First-principles data

## rhombohedral Li4Co3NiO8 in #166
PBE+U results
magnetic moment: 0.1 μB per atom

## Zr3Fe2Si3 in Cmcm
DFT-PBE results
magnetic moment: 0.0 μB per atom

## orthorhombic LaCr2P2 in #59
DFT-PBE results
magnetic moment: 0.0 μB per atom

## tetragonal BaCo2As2 in #139
DFT-PBE results
magnetic moment: 0.2 μB per atom

## tetragonal Fe2Co3Ni3 in #99
DFT-r2SCAN results
magnetic moment: 1.6 μB per atom

## cubic FeMo7 in #229
DFT-PBE results
magnetic moment: 0.2 μB per atom

## hexagonal VWSe4 in #187, at the lattice parameters of TaWSe4
DFT-PBE results
magnetic moment: 0.2 μB per atom

## β-FeB in Pnma, -2% biaxial strain in the (001) plane
DFT-PBE results
magnetic moment: 0.6 μB per atom
expt.: unstrained FeB (Pnma): saturation moment per atom = 0.56 μB (extrapolated to 0 K)

## tetragonal Pb2TiRuO6 in #87, -0.8% uniaxial deformation along [001]
DFT-PBEsol results
magnetic moment: 0.2 μB per atom

## monoclinic RuFe6 in #12, +3% strain along the [010] axis, no transverse cell relaxation
DFT (LDA) results
magnetic moment: 2.1 μB per atom

## orthorhombic CoAl in #25, initialized in orthorhombic Pmm2
DFT-PBEsol results
magnetic moment: 0.4 μB per atom

## monoclinic MnPS3 in #12, -4.5% uniaxial deformation along [100]
rev-vdW-DF2 results
magnetic moment: 0.0 μB per atom

## tetragonal NaMn2InTe4 in #121, +3% uniaxial deformation along [110]
DFT-r2SCAN results
magnetic moment: 0.0 μB per atom

## Rb2Co2Si2O7 in P-31m
PBE+U results
magnetic moment: 0.5 μB per atom

## rhombohedral CrBO3 in #167, ferromagnetic configuration
PBE+U results
magnetic moment: 0.6 μB per atom

## hexagonal Cr3Mn3Ge2 in #187
DFT-r2SCAN results
remark: doubtful
magnetic moment: 0.5 μB per atom

## tetragonal LaCo9Pt2 in #127
DFT-PBE results
magnetic moment: 1.3 μB per atom

## MnPtNi in P3m1
DFT-PBE results
remark: not the ground state
magnetic moment: 1.4 μB per atom

## orthorhombic MnZn3SeTe3 in #38
BLYP results
magnetic moment: 0.6 μB per atom

## orthorhombic PdNi3 in #65
DFT-PBE results
magnetic moment: 0.6 μB per atom
expt.: Ni0.75Pd0.25 (alloy, Fm-3m): saturation moment per atom = 0.59 μB

## orthorhombic FeCoB2 in #31
revPBE results
magnetic moment: 0.3 μB per atom

## tetragonal MnFeAl2Sn2 in #115, (001) plane strained biaxially by -3.6%
DFT-PBEsol results
magnetic moment: 0.4 μB per atom

## orthorhombic Ca2RuO4 in #64
DFT (LDA) results
magnetic moment: 0.2 μB per atom

## cubic HgMnF4 in #215
DFT-PBEsol results
magnetic moment: 0.0 μB per atom